DFT results

| crystal | space group | system | theory | remark | result | lab value |
|---|---|---|---|---|---|---|
| vacancy-ordered double perovskite cesium platinum iodide | - | ε_biax = +2.4% in the (111) plane, all other strains zero | LDA | - | strain energy E_s 6.630 meV/atom; average in-plane normal stress (+ tensile, − compressive) 1.097 GPa | - |
| In3GaSe3S | P3m1 | - | GW (G0W0@PBEsol) | - | calculated direct band gap 1.073 eV | - |
| BGe2Ta | P3m1, No. 156 | - | r2SCAN | - | lowest zone-center optical phonon frequency (negative if imaginary) 116.0 1/cm | - |
| HfZr | Pm-3m, No. 221 | - | PBEsol | - | ΔH_f 0.12 eV/atom | - |
| Pb2AsTaO6 | Amm2 | - | HSE06@PBE | - | calculated electronic band gap 1.45 eV | - |
| HgPb4Rh | I422, No. 97 | [100] axis strained uniaxially by -0.75% | r2SCAN | - | density of states N(E) averaged over approximately E_F ± 0.2 eV 0.553 states/eV per atom; strain energy E_s 0.191 meV/atom; uniaxial stress σ (positive in tension) -0.319 GPa | - |
| ZnGeN2 | P3m1 | - | PBE | doubtful: it includes the strain energy of another functional's geometry | ΔH_f 0.03 eV/atom | - |
| SbScSe2Te | R3m, No. 160 | - | PET-MAD-S 1.6+D3(BJ) (machine-learned potential) | - | bulk modulus K 40 GPa | - |
| Ga4InN5 | R-3m | +1% biaxial strain in the (0001) plane | PBEsol | - | m_e* 0.22 m0 | - |
| gallium(II) sulfide | P63mc, No. 186 | lattice parameters set to GaSe values | PBE+D3 | - | calculated direct band gap 0.792 eV | unstrained GaS (phase not stated): smallest direct gap 3.05 eV (single crystal, 77 K) |
| B19 TiPd | Pmma | - | r2SCAN | - | ΔH_f -0.55 eV/atom | - |
| O6ScSr2Ta | C2/c, No. 15 | - | r2SCAN+D3(BJ) | - | lowest zone-center optical phonon frequency (negative if imaginary) -57.71 1/cm | - |
| Al4LuNa | Pm, No. 6 | - | PBEsol | - | density of states N(E) averaged over approximately E_F ± 0.2 eV 0.450 states/eV per atom | - |
| Cd3SSe5Zn3 | P3m1, No. 156 | - | Stillinger-Weber (force field) | - | average volume per atom 24.7 Å^3/atom | - |
| BiLu2Sb | R-3m, No. 166 | - | PET-OMat-S (machine-learned potential) | - | ΔH_f -0.85 eV/atom | - |
| SiSe2 | Ibam | - | PBE+D3(BJ) | without LO-TO splitting | ω_max(Γ) 493 1/cm | highest zone-centre phonon 515 cm⁻¹ (bulk chain structure of edge-sharing tetrahedra, Raman) |
| Ca3SeTe2 | P-6m2, No. 187 | - | PET-OMat-S (machine-learned potential) | - | ΔH_f -1.69 eV/atom | - |
| Ge2Si3 | R3m, No. 160 | under biaxial strain of -1.2% in the (0001) plane | GFN1-xTB (tight binding) | - | strain energy E_s 3.394 meV/atom; average in-plane normal stress (+ tensile, − compressive) -2.050 GPa | - |
| CaMn4O8 | R-3m, No. 166 | - | PBE | - | density of states N(E) averaged over approximately E_F ± 0.4 eV 0.410 states/eV per atom; near-E_F spin polarization -95.38 %; largest local spin magnetic moment μ_spin 2.156 Bohr magnetons | - |
| Ge2Si2Ti3Zr | Pm, No. 6 | at 8 GPa | r2SCAN | - | average volume per atom 15.3 Å^3/atom | - |
| P2S6Sn | - | nanosheet | GLLB-SC | - | calculated electronic band gap 2.65 eV | - |
| HfTiNiSi2 | I-4m2 | - | r2SCAN | doubtful: it includes the strain energy of another functional's geometry | ΔH_f -0.53 eV/atom | - |
| CdHgZnS3 | P3m1 | - | PBE | - | m_e* 0.07 m0 | - |
| Ag6SnZn | Pmm2, No. 25 | at 10 GPa | PBEsol | - | calculated electronic band gap 0.00 eV | - |
| Ca4NSbBr2 | I-4m2 | - | optB86b-vdW | - | m_e* 0.42 m0 | - |
| As2GeSTe3 | - | nanosheet | r2SCAN | doubtful: the gap is so narrow that the bands may be crossed or inverted | calculated electronic band gap 0.13 eV | - |
| Cd3In2SiO8 | Cm | +2% biaxial strain in the (100) plane | PBE | - | lattice parameter a 17.85 angstrom; b 3.419 angstrom; unit cell dimension c 6.498 angstrom; mass per unit volume 6.103 g cm⁻³; mean nearest-neighbour distance 2.023 angstrom; minimum first-shell coordination distance d_min of In 2.161 angstrom | - |
| Nb2WMoS8 | Pmm2 | +1% uniaxial strain along [100] | PBE+D3(BJ) | - | average volume per atom 18.2 Å^3/atom | - |
| Ba2CaS6W | I4/m, No. 87 | under biaxial strain of +3% in the (100) plane | HSE06@PBE | doubtful: the step to a band edge, which was taken from another method's bands, may not hold here | calculated electronic band gap 1.03 eV | - |
| MoS4W | R3m, No. 160 | [1-100] axis strained uniaxially by -0.75% | PBE+D3(BJ) | - | average volume per atom 17.2 Å^3/atom | - |
| BiGeSbTe4 | R3m, No. 160 | under biaxial strain of +0.8% in the (0001) plane | rVV10 | - | lattice parameter a 4.436 angstrom; unit cell dimension c 40.52 angstrom; mass per unit volume 6.591 g cm⁻³; mean nearest-neighbour distance 3.075 angstrom; minimum first-shell coordination distance d_min of Bi 3.117 angstrom; distance from Bi to its farthest first-shell neighbor 3.383 angstrom | - |
| R-niobium(V) oxide | C2/m, No. 12 | [010] axis strained uniaxially by +1.5% | HSE06@PBE | - | calculated electronic band gap 4.02 eV | unstrained Nb2O5 (phase not stated): band gap 3.4 eV (approximate) |